formula & space group & system & method & remark & result & experimental value \\
\hline
B-type Sc2O3 & C2/m & (100) surface, 10.8 Å film & GGA-PBEsol & - & calculated energy gap 3.44 eV & bulk Sc2O3 (Ia-3): band gap 6.0 eV (approximate) \\
Zn$_8$AuAg$_7$ & Pm$\bar{3}$m & - & MACE-MPA-0 (machine-learned potential) & - & bulk modulus B$_0$ 90 GPa & - \\
Ga$_{13}$C$_2$ & - & (0001) surface slab, roughly 12 angstroms thick & revPBE & - & ionization potential (IP) 3.46 eV & - \\
NiIr$_2$Si$_6$ & C2/m & neutral Ni vacancy (V$_{Ni}$), 36 atoms per supercell, pure elements as reference & GGA-PBEsol & - & formation enthalpy 2.70 eV & - \\
SnGe$_4$Se$_2$Te$_3$ & Cm & neutral H interstitial defect (H$_{i}$), supercell of 30 atoms & GGA-PBEsol & - & calculated highest occupied to lowest unoccupied eigenvalue gap 0.000 eV & - \\
WV & Cmmm & (010) face, 4.4 Å thin film & DFT-LDA & - & electronic DOS in a window of about ±0.2 eV centered on the Fermi energy 1.399 states/eV per atom & - \\
AlMgB$_4$ & Immm & Ga substitutional on Al (Ga$_{Al}$), 1 of 4 replaced & LAK & doubtful: it includes the strain energy of another functional's geometry & substitution energy 1.43 eV & - \\
2H-MoS2 & P63/mmc & neutral Mo-on-S antisite, 24-atom cell & r²SCAN+rVV10 & - & net spin magnetisation per cell 2 Bohr magnetons; maximum spin magnetic moment on a single atom 1.830 Bohr magnetons & - \\
Janus PtSSe & P3m1 & - & DFT-LDA & - & cell volume per atom 17.9 Å3/atom & - \\
YAgCs$_2$Cl$_6$ & Fm$\bar{3}$m & Ba substitutional on Y (Ba$_{Y}$), 1 of 4 replaced & r2SCAN meta-GGA & - & net spin magnetisation per cell 1 Bohr magnetons; maximum spin magnetic moment on a single atom 0.159 Bohr magnetons & - \\
CaV2O6 & C2/m & (110) surface, 10.4 Å film & GGA-PBE & - & ionization potential (IP) 7.28 eV & - \\
ZnCdSSe & R3m & - & HSE06@PBE & - & calculated widest band gap in the vicinity of the Fermi level 2.139 eV; calculated highest occupied to lowest unoccupied eigenvalue gap 2.139 eV & Cd0.5Zn0.5S0.5Se0.5 (wurtzite, P63mc): band gap 2.45 eV (film, 300 K, optical transmission) \\